Computed values

DFT-PBE gives HfSnO4 in P-4m2 (remark: doubtful: it includes the strain energy of another functional's geometry) a formation energy per atom of -2.42 eV/atom. MACE-MPA-0 (machine-learned potential) predicts that In6AlGaS8 in Amm2 (-2.4% (010) biaxial strain) has an energy relative to the unstrained structure of 5.104 meV per atom and a direction-averaged in-plane stress σ_ip (positive for tension) of -1.263 GPa. DFT-PBE gives Cr2SiO4 in Fddd ([001] axis strained uniaxially by +3%) a highest spin moment of any atom of 2.776 μ_B, an energy relative to the unstrained structure of 7.728 meV per atom and a σ_uniaxial (tensile > 0) of 7.601 GPa. PET-OMat-S (machine-learned potential) gives AgCrHfS4 in P2/m ([100] axis strained uniaxially by +0.8%) an energy relative to the unstrained structure of 0.381 meV per atom and a σ_uniaxial (tensile > 0) of 0.747 GPa. DFT-PBE gives YFe2B2 in I4/mmm (-3% (100) biaxial strain) a density of states within about 0.2 eV of the Fermi energy of 0.731 states/eV per atom, a spin polarization near the Fermi level of -41.59 %, a highest spin moment of any atom of 0.703 μ_B, an energy relative to the unstrained structure of 19.62 meV per atom and a direction-averaged in-plane stress σ_ip (positive for tension) of -8.788 GPa. PET-OMAD-S (machine-learned potential) gives PbSi4C5 in P3m1 (remark: without LO-TO splitting) a maximum zone-center phonon frequency (no LO-TO splitting) of 902 cm^-1. MACE-MPA-0 (machine-learned potential) predicts that tetragonal K2SnCl6 in P4/mnc has a formation energy per atom of -1.59 eV/atom. Experiment gives K2SnCl6 (cubic, Fm-3m) a formation enthalpy of -1482 kJ/mol. DFT-r2SCAN gives AuGaBr4 in C2/m (remark: doubtful: it includes the strain energy of another functional's geometry) a formation energy per atom of -0.67 eV/atom. SevenNet-l3i5 (machine-learned potential) gives κ-Fe3AlC in Pm-3m a V/N of 10.6 Å3/atom. DFT-PBE predicts that Ruddlesden-Popper Sr2TiO4 in I4/mmm has a calculated band gap of 2.10 eV. Experiment gives it a band gap of 3.33 eV (Ruddlesden-Popper n=1 layered perovskite, tetragonal, powder, UV-Vis diffuse reflectance). SevenNet-l3i5 (machine-learned potential) predicts that RuCo2 in P-3m1 has a formation energy per atom of 0.12 eV/atom. MACE-MPA-0 (machine-learned potential) gives baddeleyite-type HfO2 a K_0 of 206 GPa. In experiments on HfO2 (P21/c), the bulk modulus is 195 GPa (X-ray diffraction under pressure). DFT-PBE gives zinc-blende SiC a calculated direct band gap of 4.522 eV. In the lab, SiC (F-43m) shows a smallest direct gap of 6.0 eV (3C, 298 K). DFT (LDA) predicts that ScInN2 in R-3m (-1.2% (0001) biaxial strain) has a lowest ω_opt(Γ) (< 0 if imaginary) of 148.3 cm^-1. DFT-PBEsol predicts that ScBi2FeO6 in R3 has a hole effective mass (harmonic mean over directions) of 3.490 m₀ and a highest spin moment of any atom of 3.938 μ_B. GW (G0W0 from PBE) predicts that AlTaO4 in I-4m2 has a calculated direct band gap of 4.157 eV. rVV10 gives Mn2PCl in P3m1 a DOS at E_F of 0.389 states/eV per atom, an avg. Fermi velocity v_F of 2.065 10⁵ m/s, a spin polarization near the Fermi level of -9.59 % and a highest spin moment of any atom of 3.407 μ_B. PET-OMat-S (machine-learned potential) gives W3Mo2N5 in Cm (+0.5% (100) biaxial strain) a V/N of 10.3 Å3/atom. PBE+U gives Li3Co4BiO8 in C2/m a cell parameter a of 10.39 Å, a unit-cell edge length b of 6.194 Å, a c lattice constant of 6.212 Å and an angle β between the conventional lattice vectors a and c of 125.4 °. AM05 predicts that CdBe2Te3 in C222 has a calculated direct band gap of 1.580 eV. DFT (LDA) gives a sheet of InTe (remark: without LO-TO splitting) a maximum zone-center phonon frequency (no LO-TO splitting) of 211 cm^-1. DFT-PBEsol gives an atomically thin sheet of MoW3Se8 (+3% in-plane biaxial strain) an energy relative to the unstrained structure of 23.99 meV per atom and an average in-plane stress σ_2D (+ tensile, − compressive) of 3.979 N/m. HSEsol predicts that Mg3SeTe2 in Imm2 has a calculated band gap of 2.85 eV. DFT-PBE predicts that CO2 in R32 has a ρ_calc of 2.592 g/cm^3, an average nearest-neighbour interatomic distance of 1.397 Å, a cell parameter a of 6.646 Å, a c lattice constant of 6.635 Å and an average C-site bond length (4 nearest neighbors) of 1.400 Å. When CO2 (solid, Pa-3) is measured, the density is 1.56 g/cm³ (solid). PET-OMat-S (machine-learned potential) gives MgZn4Se3Te2 in R3m a formation energy per atom of -0.70 eV/atom. DFT-PBEsol predicts that ScGaN2 in P4/mmm has a formation energy per atom of -1.04 eV/atom. SCAN predicts that TaNbN2 in Pc (remark: doubtful: it includes the strain energy of another functional's geometry) has a formation energy per atom of -1.23 eV/atom. DFT-PBEsol predicts that BiAlO3 in R3m has an average electron effective mass of 0.30 m₀. PBE+D3(BJ) gives YTaBr2Cl6 in P1 (+1% uniaxial strain along [001], other dimensions held) an average nearest-neighbour interatomic distance of 2.421 Å, a shortest bond length from Br to its first coordination sphere of 2.530 Å and a distance from Br to its farthest first-shell neighbor of 2.610 Å. PET-MAD-S 1.6+D3(BJ) (machine-learned potential) predicts that BiSb3S2Te4 in Cm has a lowest ω_opt(Γ) (< 0 if imaginary) of 24.66 cm^-1. DFT-r2SCAN predicts that alpha-PbO2-type TiO2 ([001] axis strained uniaxially by +1%) has a lowest ω_opt(Γ) (< 0 if imaginary) of 144.4 cm^-1. DFT-PBE gives FePb2TaO6 in Fm-3m ([001] axis strained uniaxially by -2%) (remark: not the ground state) a magnetic moment per atom of 0.48 μ_B/atom.